| Compound | Space group | Case | Theory | Remark | Result | observed |
|---|---|---|---|---|---|---|
| intermetallic Fe3Co3Cu4 | No. 156 | on the lattice of Fe3Co3Pd4 | HSE12s | - | net magnetic moment μ 1.66 μB/atom | - |
| intermetallic TiCo3Al5 | No. 44 | - | SevenNet-l3i5 (machine-learned potential) | doubtful: it relaxed to a cell whose proportions differ from the given one's by over 8%; without LO-TO splitting | ω_max(Γ) 334 cm-1 | - |
| intermetallic Zr4In2AlGa | No. 65 | -1% biaxial strain in the (001) plane | hybrid DFT (HSE06) | - | total energy per atom referenced to zero strain 3.004 meV per atom; mean in-plane stress (negative in compression) -2.339 GPa | - |
| Cu4P2BrCl | I-4 | - | DFT (PBEsol) | - | formation energy per atom -0.03 eV atom⁻¹ | - |
| Ti5Zn3 | Cmmm | on the lattice of Ti5Al3 | DFT (r2SCAN) | - | calculated VBM–CBM gap 0.00 eV | - |
| LaAgOSe | No. 129 | - | SevenNet-l3i5 (machine-learned potential) | - | Hill shear modulus 26.73 GPa; E_VRH 70.69 GPa; elastic stiffness c11 125.8 GPa; elastic stiffness c12 55.12 GPa; elastic stiffness c13 45.92 GPa; elastic stiffness c33 75.20 GPa | - |
| L10 NiFe | - | - | EAM (force field) | - | atomic volume 10.3 Å3/atom | volume = 11.49 Å³/atom (diffraction) |
| intermetallic Ti2VW3 | No. 123 | - | DFT (r2SCAN) | - | calculated VBM–CBM gap 0.00 eV | - |